SnBi2Sb2Te7 in P-3m1, trigonal, at p = 0.5 GPa by r²SCAN → calculated minimum direct energy gap 0.169 eV
SbNbO4 in Cmmm, at 12 GPa by PBE → calculated minimum direct energy gap 0.361 eV [lab value: SbNbO4 (Pna21) at ambient pressure: band gap 3.12 eV (powder)]
GeSi5 in I-4m2, -1.5% biaxial strain in the (110) plane by PBEsol → calculated minimum direct energy gap 0.319 eV
B20 FeSi by r²SCAN → calculated minimum direct energy gap 0.330 eV [lab value: smallest direct gap 0.07 eV (cubic FeSi (B20), single crystal, 7 K, spectroscopic ellipsometry)]
Sr2BiNbO6 in Amm2, orthorhombic by AM05 → calculated minimum direct energy gap 3.330 eV
SnSi2C3 in P3m1, trigonal by PBEsol0 → calculated minimum direct energy gap 3.415 eV
In2AlGaTe6 in P1, triclinic by GW (G0W0 from PBE) → calculated minimum direct energy gap 1.304 eV
Na3RbF4 in Cmmm, orthorhombic by LDA → calculated minimum direct energy gap 5.070 eV
cubic perovskite PbZrO3 by TASK → calculated minimum direct energy gap 3.818 eV
tetragonal GeS2 in I-42d by HSE06@PBE → calculated minimum direct energy gap 3.684 eV
BaSrHf2O6 in Amm2, orthorhombic by PW91 → calculated minimum direct energy gap 3.908 eV
WMoS3Se, atomically thin sheet, uniaxial strain ε_yy = +1.6%, y in-plane and ⊥ shortest lattice vector by PBE0@PBE → calculated minimum direct energy gap 2.777 eV
SnGeSe4, atomically thin sheet by HSE06+D3(BJ) → calculated minimum direct energy gap 1.015 eV
In2Al3BN6 in P3m1, trigonal by HSE06 → calculated minimum direct energy gap 1.098 eV
SnGeO4 in I41md, tetragonal, +3% (001) biaxial strain, out-of-plane dimension fixed by revPBE+D3 (remark: doubtful: the gap is so narrow that the bands may be crossed or inverted) → calculated minimum direct energy gap 0.029 eV
HfGeSi2O8 in Imm2, orthorhombic, at p = 5 GPa by PBEsol → calculated minimum direct energy gap 2.824 eV
Ga2Al2P3As in Pm, monoclinic by rSCAN → calculated minimum direct energy gap 1.733 eV
BiSbTe3, atomically thin sheet by HSE06@PBE → calculated minimum direct energy gap 0.786 eV
Cs2HgSe in Fm-3m, cubic by GW (G0W0 from LDA) → calculated minimum direct energy gap 2.799 eV
YAlO3 in Imma by AM05 → calculated minimum direct energy gap 4.395 eV
MgO, +3% (111) biaxial strain, out-of-plane dimension fixed by PBEsol → calculated minimum direct energy gap 3.950 eV [lab value: unstrained MgO (Fm-3m): band gap 7.6 eV]
hexagonal Na3Sb in P63/mmc, hexagonal by HSE06@PBE → calculated minimum direct energy gap 1.053 eV [lab value: band gap 1.1 eV (α)]
ScGaN2 in R-3m, +1% biaxial strain in the (10-10) plane by r²SCAN → calculated minimum direct energy gap 3.194 eV
Ba2TiSnO6 in P4/mmm, tetragonal, +3% [001] uniaxial strain, lateral dimensions fixed by vdW-DF-cx → calculated minimum direct energy gap 2.179 eV